DFT results

[MACE-MPA-0 (machine-learned potential)] tetragonal BaAu₂GaSi (1 0 0) surface (#129), t_film = 9.1 Å: surface energy = 0.65 J/m²
[LDA] tetragonal Ga₂Te₅ (1 0 1) surface (#87), t_film = 20.6 Å: ionization potential = 5.37 eV
[OFR2] Ag4Cd2SiGeS8 (Pm): median energy of the optical transitions = 5.413 eV
[GGA-PBEsol] tetragonal YTi₃Pd₁₂ (#123), neutral palladium-site vacancy (site 2 of 5), 32-atom host supercell: density of states within about 0.4 eV of the Fermi level = 0.243 states/eV per atom
[HSE06] chalcopyrite CuInSe₂, ruthenium on the indium site, site fraction 1/8 (remark: doubtful: the run may have ended in a false, metastable or unconverged electronic or spin state): calculated gap between filled and empty levels = 0.000 eV
[r²SCAN] orthorhombic MgS (#59), gold on the magnesium site (site 2 of 2), site fraction 1/24: net spin moment of the cell = 1 μB, largest spin moment on one atom = 0.288 μB
[HSE06] orthorhombic CdHg₂S₃ (1 0 0) surface (#36), t_film = 12.4 Å: ionization potential = 5.81 eV
[LDA] monoclinic In₃NAsSb (#8), neutral indium-site vacancy (site 2 of 3), 36-atom host supercell: density of states within about 0.4 eV of the Fermi level = 0.192 states/eV per atom
[r²SCAN+SOC] orthorhombic MgIrP (#62), aluminum on the magnesium site, site fraction 1/8: density of states within about 0.4 eV of the Fermi level = 0.296 states/eV per atom
[r²SCAN] LaZnSi (I-4m2), (100) surface, 6.3 Å film: mean distance to the nearest neighbour = 2.632 Å, distance between the film's outermost nuclei = 4.253 Å, shortest distance between two atoms = 2.337 Å
[r²SCAN+D3(BJ)] tetragonal Mg₂HfIn (#123): density of states within about 0.4 eV of the Fermi level = 0.415 states/eV per atom
[r²SCAN] CaAu10Ag2 (P-1), Zn substituting for Ag, 1 in 4: density of states within about 0.4 eV of the Fermi level = 0.259 states/eV per atom
[r²SCAN-L] tetragonal ScTa₈ (#139): density of states within about 0.4 eV of the Fermi level = 1.388 states/eV per atom
[GGA-PBEsol] rhombohedral Sr₃Ni₃Ga₄ (#160), neutral gallium-site vacancy (6-fold site), relative to the pure elements, supercell of 30 atoms: defect formation energy = 1.81 eV
[optB86b-vdW] orthorhombic Mg₂ScPd (#63), titanium on the scandium site, site fraction 1/6: density of states within about 0.4 eV of the Fermi level = 0.723 states/eV per atom
[LDA] tetragonal Mg₂Au₂Ag (#127), indium on the silver site, site fraction 1/8: density of states within about 0.4 eV of the Fermi level = 0.293 states/eV per atom
[HSE06] tetragonal MnAg₃Se₄ (#121): net moment = 0.25 μB per atom
[HSE06] wurtz-stannite AgCd₂GaS₄: calculated widest gap near the Fermi level = 2.217 eV, calculated gap between filled and empty levels = 2.217 eV [experiment: band gap = 2.28 eV (single crystal, 297 K, optical absorption edge)]
[GGA-PBEsol] MnIn (P4/mmm): density of states within about 0.4 eV of the Fermi level = 0.661 states/eV per atom, spin polarisation near the Fermi level = -27.71 %, shear modulus (Hill average) = 56.08 GPa, Young's modulus (Hill average) = 141.1 GPa, elastic constant C11 = 189.9 GPa, elastic constant C12 = 41.12 GPa
[r²SCAN] tetragonal Pt₅Ag (1 1 0) surface (#123), t_film = 7.8 Å: mean distance to the nearest neighbour = 2.722 Å, distance between the film's outermost nuclei = 6.175 Å, shortest distance between two atoms = 2.667 Å
[PET-MAD-S 1.6+D3(BJ) (machine-learned potential)] rhombohedral YScN₂ (#166): volume = 12.8 Å³ per atom
[HSE06] orthorhombic Ba₃Pd₂Ga₂ (0 1 0) surface (#71), t_film = 9.8 Å: density of states within about 0.2 eV of the Fermi level = 0.628 states/eV per atom
[HSE12s] trigonal SnGe₂STe₂ (#156), neutral sulfur-site vacancy, 24-atom host supercell: calculated gap between filled and empty levels = 0.000 eV
[PET-OMat-S (machine-learned potential)] orthorhombic Ta₂O₅ (#65), gadolinium on the tantalum site, site fraction 1/12: substitution energy = 3.12 eV